We ran GGA-PBE on hexagonal MnPdGa intermetallic in P6_3/mmc and found that its net magnetic moment is 1.19 μB per atom. When Ca2NiN2 in I4/mmm is calculated with r²SCAN, the net magnetic moment is 0.00 μB per atom. When Cd3SeO6 in R3 is calculated with r²SCAN, the net magnetic moment is 0.00 μB per atom. We ran r²SCAN on CrGe in Amm2 and found that its net magnetic moment is 0.00 μB per atom. When K2CuInP2 in Ibam is calculated with r2SCAN+rVV10, the net magnetic moment is 0.00 μB per atom. When Eu2In (Pnma) is measured, the saturation moment per atom is 4.8 μB (saturation magnetisation). When orthorhombic Eu2In intermetallic in Pnma is calculated with GGA-PBE, the net magnetic moment is 0.00 μB per atom. We ran r2SCAN+rVV10 on LaNiSb in P63/mmc and found that its net magnetic moment is 0.00 μB per atom. When LiAsO3 in P-31m is calculated with r2SCANh, the net magnetic moment is 0.00 μB per atom. When monoclinic sodium copper manganese sulfide NaCuMnS2 in P2/m is calculated with r²SCAN, the net magnetic moment is 0.00 μB per atom. We ran GGA-PBE on Pb4O3I2 in C222 and found that its net magnetic moment is 0.00 μB per atom. When Mg(BF4)2 in P21 is calculated with r²SCAN, the net magnetic moment is 0.00 μB per atom. We ran r²SCAN on cubic Y6Ni8Zn15 intermetallic in Fm-3m and found that its net magnetic moment is 0.00 μB per atom. We ran r²SCAN on tetragonal barium yttrium copper oxide Ba2YCuO4 in P4/mmm and found that its net magnetic moment is 0.00 μB per atom. We ran r²SCAN on tetragonal RbMn2AsPo in I4mm and found that its net magnetic moment is 0.00 μB per atom. When tetragonal Ba(N3)2 in I422 is calculated with r²SCAN, the net magnetic moment is 0.00 μB per atom. We ran r2SCAN+D4 on orthorhombic CNCl in Pmmn and found that its net magnetic moment is 0.00 μB per atom. When ZrOsTe in F-43m is calculated with r²SCAN, the net magnetic moment is 0.00 μB per atom. When monoclinic cesium nickel arsenide Cs2NiAs2 in C2/m is calculated with r²SCAN, the net magnetic moment is 0.00 μB per atom. When monoclinic cesium rubidium phosphide Cs2RbP7 in Cm is calculated with r2SCAN+rVV10, the net magnetic moment is 0.00 μB per atom. When Mn2Be17 in P-6m2 is calculated with r²SCAN, the net magnetic moment is 0.00 μB per atom. We ran r²SCAN on HBO2 in P212121 and found that its net magnetic moment is 0.00 μB per atom. We ran GGA-PBE on RuCl2F2 in R-3 and found that its net magnetic moment is 0.00 μB per atom. We ran r²SCAN on monoclinic Tm4N2S3 in C2/m (remark: 4f moments left out) and found that its net magnetic moment is 0.00 μB per atom. We ran r2SCAN+U on monoclinic Mn2O3(OH) in C2/m and found that its net magnetic moment is 0.57 μB per atom.